Compound; Symmetry; System; Theory; Calculated largest gap near E_F [eV]; Calculated E_LUMO − E_HOMO [eV]; observed
Be₂Cd₂HgTe₅ (beryllium cadmium mercury telluride); Cm, No. 8; -; DFT-PBEsol; 0.599; 0.599; -
Sb₄S₃Se₃; Pm, No. 6; neutral sulfur self-interstitial, 40-atom cell; r²SCAN+rVV10; 1.199; 1.199; Sb4S3Se3 (alloy, Pnma): band gap = 1.33 eV (nanostructure, optical absorption)